Calculated properties

Crystal & Symmetry & Functional & Bulk modulus B0 [GPa] & measured \\
\hline
Ca2SiO4 & P-3m1 & r2SCAN & 92 & Ca2SiO4 (P21/c): bulk modulus = 103 GPa (powder) \\